Simulation summary

With r2SCAN, we obtain for rhombohedral Sc2SbPO6 (space group R3m) an atomic volume of 14.6 Å³/atom.

Calculations on SnFeH (space group Pmma) with r2SCAN (remark: doubtful) yield an orbital magnetic moment of the most magnetic element of 0.065 μ_B.

Calculations on orthorhombic FeNb3Y2Ge4 (space group C222) with PET-OMat-S (machine-learned potential) yield an atomic volume of 19.2 Å³/atom.

With SevenNet-l3i5 (machine-learned potential), we obtain for monoclinic Pb2SnZn6Sc6 (space group C2/m) an atomic volume of 19.7 Å³/atom.

Calculations on a sheet of ScGeBiTe4 (+3% biaxial strain in its plane) with HSEsol (remark: doubtful) yield an IP of 6.33 eV.

Calculations on 1:2 ordered perovskite barium magnesium tantalate (at 9 GPa) with HSE06 yield an electron band mass of 0.64 mₑ.

Calculations on rhombohedral TaLi7O6 (space group R3) with GW (G0W0 from r²SCAN) yield a computed minimum direct energy gap of 7.284 eV.

With PBEsol, we obtain for rhombohedral Hf4Y3LaO14 (space group R-3m) (-1.5% biaxial strain in the (0001) plane) a computed minimum direct energy gap of 3.393 eV.

With revTPSS, we obtain for trigonal NbGe7C8 (space group P3m1) (remark: doubtful: the average over energy may be far from the value at the Fermi level itself, and can even change the other way) an electronic density of states near the Fermi level (within about 0.4 eV) of 0.125 states/eV per atom.

Calculations on Ti3Sn (space group Pm-3m) with AM05 (remark: doubtful) yield a Fermi-surface average of v_F of 1.902 10⁵ m/s.

Calculations on Ti2FeCo (space group P4/mmm) with RPA@PBEsol (remark: doubtful: it includes the strain energy of another functional's geometry) yield a formation enthalpy of -0.33 eV per atom.

Calculations on Sr2FeNbO6 (space group C2/m) (+2.4% uniaxial strain along [010]) with LDA (remark: not the ground state) yield a magnetization M of 0.43 μB per atom.

With PBEsol, we obtain for SrPbF6 (space group R-3) a C33 of 117.7 GPa, a C44 of 10.98 GPa, an isotropic Poisson ratio (VRH) of 0.321, a polycrystalline longitudinal sound velocity of 3.346 km s⁻¹, a v_t (polycrystal) of 1.720 km s⁻¹ and an elastic Debye temperature θ_D of 240.6 K.

With rigid-ion Morse (force field), we obtain for trigonal Ti3Sr2BaO9 (space group P-3m1) (+2.4% biaxial strain in the (0001) plane, other dimensions held) an energy relative to the unstrained structure of 17.50 meV/atom and a mean in-plane normal stress in the tension-positive convention of 8.892 GPa.

With PBEsol, we obtain for MgScIr4 (space group F-43m) (+1% uniaxial strain along [111]) a computed E_g of 0.00 eV.

Calculations on β-manganese dioxide (space group P4_2/mnm) (+1.5% biaxial strain in the (001) plane, other dimensions held) with HSE06 yield a computed minimum direct energy gap of 1.641 eV, a highest spin moment of any atom of 2.555 μ_B, an energy relative to the unstrained structure of 7.166 meV/atom and a mean in-plane normal stress in the tension-positive convention of 8.091 GPa. In experiments on unstrained MnO2 (P42/mnm), the band gap is 0.26 eV (powder) and the ordered moment is 2.34 μB (for Mn).

Calculations on rhombohedral AlGa2B2P5 (space group R3m) with TM (remark: doubtful: it includes the strain energy of another functional's geometry) yield a formation enthalpy of -0.17 eV per atom.

With r2SCAN, we obtain for orthorhombic Ni5Pt6Pd (space group Immm) a formation enthalpy of -0.12 eV per atom.

Calculations on monoclinic Al3Ir7 (space group C2/m) (on the lattice of Pt7Al3) with r2SCAN yield an electronic density of states near the Fermi level (within about 0.2 eV) of 0.623 states/eV per atom.

Calculations on Zn4SSe3 (space group P3m1) with PET-OMat-S (machine-learned potential) yield a C44 of 24.01 GPa, an isotropic Poisson ratio (VRH) of 0.291, a polycrystalline longitudinal sound velocity of 4.428 km s⁻¹, a v_t (polycrystal) of 2.403 km s⁻¹ and an elastic Debye temperature θ_D of 281.7 K.

Calculations on C8H6N2O2Te4 (space group P-1) (at 2 GPa) with r2SCAN yield an electronic density of states near the Fermi level (within about 0.4 eV) of 0.062 states/eV per atom.

Calculations on Hf2Si (space group I4/mcm) (+3% uniaxial strain along [100], other dimensions held) with PBEsol yield a computed E_g of 0.00 eV.

With GW (G0W0 from HSE06), we obtain for orthorhombic CSe (space group Pnma) (at 0.5 GPa) a computed E_g of 5.45 eV.

Calculations on tetragonal Ga4Ni5Mn (space group P4/mmm) with PBEsol+DMFT yield a maximum long-time d-shell magnetic moment in the paramagnetic phase of 3.514 μ_B and a largest instantaneous d-shell magnetic moment of 3.671 μ_B.

Calculations on Mn2FeSi (space group I4/mmm) with WC (remark: doubtful) yield a magnetization M of 0.51 μB per atom.

With LDA, we obtain for trigonal AgCu4Ir (space group P3m1) (+3% uniaxial strain along [11-20], other dimensions held) (remark: doubtful: the average over energy may be far from the value at the Fermi level itself, and can even change the other way) an electronic density of states near the Fermi level (within about 0.2 eV) of 0.519 states/eV per atom.

Calculations on cubic krypton (space group Im-3m) (at 3 GPa) with HSE06+D3 yield a computed E_g of 8.92 eV. In the lab, Kr (Fm-3m) at ambient pressure shows a band gap of 11.59 eV.

Calculations on trigonal Zn2LaSrSi2 (space group P-3m1) with LAK (remark: doubtful: it includes the strain energy of another functional's geometry) yield a formation enthalpy of -0.56 eV per atom.

Calculations on In6GaP2Sb5 (space group R3m) (at 1.5 GPa) with r2SCAN yield an atomic volume of 30.7 Å³/atom.

Calculations on hexagonal Ga3Rh2RuSc3 (space group P-62m) with LDA (remark: doubtful) yield an electronic density of states near the Fermi level (within about 0.2 eV) of 0.753 states/eV per atom.

Calculations on Pb2SnNb3O9 (space group Cmmm) with PBEsol yield an atomic volume of 13.1 Å³/atom.

With r2SCAN, we obtain for rhombohedral lead zirconium oxide (space group R-3c) a computed minimum direct energy gap of 3.197 eV.